First-principles data

crystal; space group; system; lab value; method; atomic volume [A^3/atom]
tetragonal LaC2; I4/mmm; at 8 GPa; LaC2 (I4/mmm) at ambient pressure: volume 16.95 Å³/atom (diffraction); SevenNet-0 (machine-learned potential); 15.9